Simulation summary

Stillinger-Weber (force field) run on ZnHg4S5 (I-4m2) finished: elastic stiffness c44 = 21.62 GPa, VRH Poisson's ratio = 0.362, isotropic aggregate VP = 3.767 km s⁻¹, aggregate shear-wave velocity VS = 1.750 km s⁻¹, θD from elastic constants = 203.5 K
AM05 run on Ba2HfZrO6 (P4/mmm), on the lattice of Pb2HfZrO6 finished: electron effective mass m* = 0.47 mₑ
PBEsol run on LiNiPO4 (Pnma) (remark: not the ground state) finished: atomic volume = 9.7 A^3/atom [expt.: volume = 9.81 Å³/atom (diffraction)]
LDA run on Cd2MnS2Se (P3m1), on the lattice of Cd2ZnS2Se finished: highest spin magnetic moment among all atomic sites = 4.575 μ_B
WC run on CoRu (R-3m) (remark: not the ground state) finished: density of electronic states g(E) within roughly 0.2 eV on either side of the Fermi level = 1.382 states/eV per atom, average vF = 4.066 10⁵ m/s
PBEsol run on SnGeSe4 (P21/c), +1.6% uniaxial strain along [010] finished: first-shell Ge bond distance (max.) = 2.798 angstrom, average lateral strain = -0.473 %
PBEsol run on scandium oxysulfide (P63/mmc), +1% uniaxial strain along [1-100] finished: atomic volume = 13.3 A^3/atom [expt.: unstrained Sc2O2S (P63/mmc): volume = 13.43 Å³/atom (diffraction)]
PBEsol run on Co2AgSn (Fm-3m) (remark: not the ground state) finished: total magnetic moment per atom = 0.51 Bohr magnetons per atom
LDA run on Ga7P2As5 (R3m) finished: atomic volume = 21.7 A^3/atom
LDA run on Ti2IrPtSi4 (Pm), -3% biaxial strain in the (100) plane finished: a = 5.200 angstrom, b lattice parameter = 3.812 angstrom, unit-cell parameter c = 5.413 angstrom, D_calc = 9.217 g cm⁻³, avg. NN distance rNN = 2.448 angstrom, shortest Ti–neighbor distance in the first coordination shell = 2.525 angstrom
PBE run on fluorite-type SnO2 (Fm-3m) (remark: doubtful) finished: density of electronic states g(E) within roughly 0.2 eV on either side of the Fermi level = 0.010 states/eV per atom, relative total energy (C2/c phase taken as zero) = 0.050 meV/atom
PET-OMat-S (machine-learned potential) run on ScAg4 (I4/m), at 2 GPa finished: atomic volume = 17.9 A^3/atom [expt.: ScAg4 (I4/m) at ambient pressure: volume = 17.58 Å³/atom (diffraction)]
MACE-MPA-0 (machine-learned potential) run on spinel nickel chromite (Fd-3m), +3% biaxial strain in the (001) plane finished: atomic volume = 11.0 A^3/atom [expt.: unstrained NiCr2O4 (Fd-3m): volume = 10.24 Å³/atom (302 K, diffraction)]
GLLB-SC run on Zr2GeSiO8 (P-4m2), -1.5% biaxial strain in the (100) plane finished: calculated band gap = 8.85 eV
PET-OMat-S (machine-learned potential) run on HfTi3Si8 (Amm2) finished: atomic volume = 14.9 A^3/atom
PW91 run on RbFe2Bi2 (I4/mmm), spins alternating (100) planes finished: total magnetic moment per atom = 0.00 Bohr magnetons per atom
GFN1-xTB (tight binding) run on InAlP2 (P-4m2) finished: atomic volume = 23.8 A^3/atom
rSCAN run on YSc4In2N7 (Cm) (remark: doubtful: it includes the strain energy of another functional's geometry) finished: formation energy per atom = -1.50 eV atom⁻¹
PBE run on MoPt2 (Immm), +1.2% biaxial strain in the (001) plane finished: atomic volume = 15.6 A^3/atom [expt.: unstrained MoPt2 (Immm): volume = 14.77 Å³/atom (diffraction)]
PBEsol run on Mn6TeSe5 (R32) (remark: doubtful: it includes the strain energy of another functional's geometry) finished: formation energy per atom = -0.38 eV atom⁻¹
MACE-MPA-0 (machine-learned potential) run on Ca2PbZrO6 (Fm-3m) (remark: without LO-TO splitting) finished: highest phonon wavenumber at q = 0 (without LO–TO splitting) = 795 cm^-1
revPBE run on VPtS2Se2 (P-3m1) finished: density of electronic states g(E) within roughly 0.2 eV on either side of the Fermi level = 0.335 states/eV per atom, electron spin polarization in an energy window around EF = 63.36 %, highest spin magnetic moment among all atomic sites = 1.227 μ_B
PBEsol run on Fe4CoPt5 (P4/mmm), -0.75% uniaxial strain along [100] (remark: doubtful) finished: ΔE vs. the undeformed cell = 0.913 meV/atom
rVV10 run on InSbSe3 (R3m) finished: frequency of the lowest Γ-point optical mode (negative values denote imaginary frequencies) = 43.14 cm^-1